crystal	symmetry	case	theory	remark	maximum zone-center phonon frequency (no LO-TO splitting) [cm^-1]	lab value
wurtzite indium(III) antimonide	-	+2.4% uniaxial strain along [1-100], other dimensions held	PET-OMat-S (machine-learned potential)	without LO-TO splitting	158	unstrained InSb (F-43m): highest zone-centre phonon = 184.8 cm⁻¹
Ge2 S1 Se1	-	sheet	PBE	without LO-TO splitting	302	-
hexagonal diamond silicon	P6₃/mmc	-	rev-vdW-DF2	without LO-TO splitting	501	highest zone-centre phonon = 516 cm⁻¹ (4-layer polytype, powder, Raman at room temperature)
Hg2 Pt1	P4/mmm	+3% uniaxial strain along [110]	PBEsol	without LO-TO splitting	168	-
Mg2PBr	R3m	-	PBE+D3(BJ)	without LO-TO splitting	409	-
Hg6 S5 Se1	P3m1	-	Stillinger-Weber (force field)	without LO-TO splitting	347	-
nickel disilicide	Fm-3m	-	GFN1-xTB (tight binding)	without LO-TO splitting	185	-
ZrO2	P42/nmc	-	PBEsol	without LO-TO splitting	642	highest zone-centre phonon = 648 cm⁻¹ (tetragonal, powder, Raman spectroscopy)
Hf1 S2 Se2 Sn1	P3m1	-1.5% uniaxial strain along [11-20]	SevenNet-l3i5+D3(BJ) (machine-learned potential)	without LO-TO splitting	318	-
C2 Nb3 V1	P3m1	+4.5% shear strain between [1-100] and [11-20]	PBE	without LO-TO splitting	666	-
Cd1 Mg2 Te4 Zn1	P3m1	-	BLYP+D3(BJ)	without LO-TO splitting	292	-
InGaN2	P3m1	-2% biaxial strain in the (0001) plane	PBEsol	without LO-TO splitting	667	-
layered LCO	R-3m	+1% uniaxial strain along [0001]	vdW-DF-cx	without LO-TO splitting	578	unstrained LiCoO2 (rhombohedral layered, R-3m): highest zone-centre phonon = 595 cm⁻¹ (Raman spectroscopy)
Cd1 Hg1 S3 Zn1	P3m1	-	PBE	without LO-TO splitting	306	-
Cl6 Cu1 K3 Na1	R-3m	-	PET-OMat-S (machine-learned potential)	without LO-TO splitting	204	-
cubic tricesium hexafluoroaluminate	-	+2% uniaxial strain along [111]	PBEsol	without LO-TO splitting	547	-
Ge1 Pb1	F-43m	-	PET-OMAD-S (machine-learned potential)	without LO-TO splitting	180	-
LiBr	P63/mmc	-	RPBE+D3	without LO-TO splitting	379	LiBr (Fm-3m): highest zone-centre phonon = 171 cm⁻¹ (film, 295 K, far-infrared transmission minimum)
In1 O3 Sc1	P6₃/mmc	-	r2SCAN	without LO-TO splitting	652	-
C1 O8 Sn3	R3m	-	SevenNet-l3i5+D3(BJ) (machine-learned potential)	without LO-TO splitting	1160	-
cuprite copper(I) oxide	-	+3% uniaxial strain along [111]	PBEsol	without LO-TO splitting	670	unstrained Cu2O (Pn-3m): highest zone-centre phonon = 79 meV, or 637 cm⁻¹ (Γ4- (Γ15-) mode)
C3 Ge3 Si5 Zr1	P3m1	-	SevenNet-0 (machine-learned potential)	without LO-TO splitting	805	-
Hf1 O6 Pb2 Ti1	P4/mmm	-	MACE-MPA-0 (machine-learned potential)	without LO-TO splitting	718	-
Cd2 Mg1 S1 Se2	Imm2	-	PBE	without LO-TO splitting	314	-
RhCu5Al2	R-3m	-	PET-OMat-S (machine-learned potential)	without LO-TO splitting	294	-
sodium lanthanum titanate	Amm2	-	MACE-MPA-0 (machine-learned potential)	without LO-TO splitting	782	-
cubic perovskite KNiF3	Pm-3m	+0.75% biaxial strain in the (001) plane	PBEsol+U	not the ground state; without LO-TO splitting	479	unstrained KNiF3 (cubic perovskite, Pm-3m): highest zone-centre phonon = 458 cm⁻¹ (highest of three infrared-active f1u modes, infrared absorption)
Co1 Ru7	Pmmm	-	PET-OMat-S (machine-learned potential)	without LO-TO splitting	219	-
Hf1 Pt1 Se4	P2/m	-	vdW-DF2	without LO-TO splitting	199	-
thorium brannerite (ThTi₂O₆)	-	+3% uniaxial strain along [001]	PBEsol	without LO-TO splitting	723	unstrained ThTi2O6 (brannerite (monoclinic), C2/m): highest zone-centre phonon = 765 cm⁻¹ (ceramic, Raman spectroscopy)
C1 N3 Ru2 Ta2	C2/m	-	MACE-MPA-0 (machine-learned potential)	doubtful: it relaxed to a cell whose proportions differ from the given one's by over 8%; without LO-TO splitting	571	-
Ga4Al2N3Sb3	Cm	-	PET-MAD-S 1.6 (machine-learned potential)	without LO-TO splitting	828	-